[r²SCAN] Bi3ErO6 (R-3, No. 148): formation energy = -1.9 eV/atom
[r²SCAN] Al30N32PbSi (P-43m, No. 215), non-spin-polarized: formation energy = -1.5 eV/atom
[r²SCAN] Ba2Ir3O8 (C2/m, No. 12): formation energy = -1.6 eV/atom
[r²SCAN] Lu15O56ScZr16 (C2, No. 5): formation energy = -3.7 eV/atom
[r²SCAN] Al4C4Ti (P-3m1, No. 164): formation energy = -0.3 eV/atom
[r2SCAN+rVV10] Cu (Pm-3m, No. 221), non-spin-polarized: formation energy = 0.0 eV/atom
[r²SCAN] CHf8N4 (R-3m, No. 166): formation energy = -1.4 eV/atom
[r2SCAN+rVV10] IPtSb (Pmmn, No. 59): formation energy = -0.4 eV/atom
[r2SCAN+rVV10] Pd4Al (P213): formation energy = -0.5 eV/atom
[r2SCAN+rVV10] As4Cd2GeSn (I-4, No. 82): formation energy = -0.2 eV/atom
[r²SCAN] Ag2PdSe (Cmcm, No. 63): formation energy = -0.2 eV/atom
[DFT-LDA] Cu2CdSnSe4 (I-42m): formation energy = -0.3 eV/atom
[r2SCANh] Mo8O48Sc15Y (Fmm2, No. 42): formation energy = -3.1 eV/atom
[rev-vdW-DF2] Ta4SeS (P4/nmm): formation energy = -0.5 eV/atom
[r²SCAN] Al3Sc (P6_3/mmc, No. 194): formation energy = -0.4 eV/atom; vs experimental value: Al3Sc (L12 ordered cubic, Pm-3m): formation enthalpy = -174 kJ/mol, or -0.451 eV/atom (300 K)
[HSE] BaCa2Ga6O12 (P-6): formation energy = -2.2 eV/atom
[r²SCAN] Al5Mo (P6_322, No. 182): formation energy = -0.3 eV/atom
[r2SCAN+rVV10] Mg4Pd2Sr (P4_2/mnm, No. 136): formation energy = -0.5 eV/atom
[r²SCAN] CoSiTb (P4/nmm, No. 129): formation energy = -0.7 eV/atom
[r²SCAN] ErKTe2 (R-3m, No. 166): formation energy = -1.6 eV/atom
[r²SCAN] AlGe3Hf2 (Amm2, No. 38): formation energy = -0.5 eV/atom
[r²SCAN] Co11Ti2 (R-3m, No. 166): formation energy = 0.0 eV/atom
[HSE] Al2O4Pb (Ama2, No. 40): formation energy = -2.6 eV/atom
[r²SCAN] Cu2Sn (P4/nmm): formation energy = 0.0 eV/atom